* YSc4AlN6 (C2/m): r²SCAN atomic volume 12 Å3/atom
* VCr2O6 (P4_2/mnm): GGA-PBEsol atomic volume 10 Å3/atom
* rock-salt PbTe: GGA-PBEsol atomic volume 33 Å3/atom [experiment: volume = 33.36 Å³/atom (120 K, diffraction)]
* GeO2 (P4_32_12): PET-OMat-S (machine-learned potential) atomic volume 16 Å3/atom [experiment: GeO2 (P42/mnm): volume = 9.22 Å³/atom (diffraction)]
* hexagonal CoNiP (P-62m): GGA-PBE atomic volume 11 Å3/atom
* TiW2CN2 (P-6m2): PET-MAD-S 1.6 (machine-learned potential) atomic volume 10 Å3/atom
* Li4AlGa3C4 (P-43m): r2SCAN+D3(BJ) atomic volume 10 Å3/atom
* LaSi2TaO8 (I-4m2): MACE-MPA-0+D3(BJ) (machine-learned potential) atomic volume 12 Å3/atom
* InAlPAs (P3m1): GGA-PBEsol atomic volume 24 Å3/atom
* cubic GaSb: GGA-PBEsol atomic volume 29 Å3/atom
* ScInGa2O6 (R3): SevenNet-0 (machine-learned potential) atomic volume 11 Å3/atom
* BaSrZrTiO6 (Pm): rigid-ion Morse (force field) (remark: doubtful) atomic volume 13 Å3/atom
* Hg8SeSTe6 (Amm2): PET-OMat-S (machine-learned potential) atomic volume 35 Å3/atom
* LiMg3 (Fm-3m): MEAM (force field) atomic volume 22 Å3/atom
* Pb4TeSe3 (Pm-3m): LAK atomic volume 33 Å3/atom
* NaCoO2 (Pmmn): GGA-PBEsol atomic volume 10 Å3/atom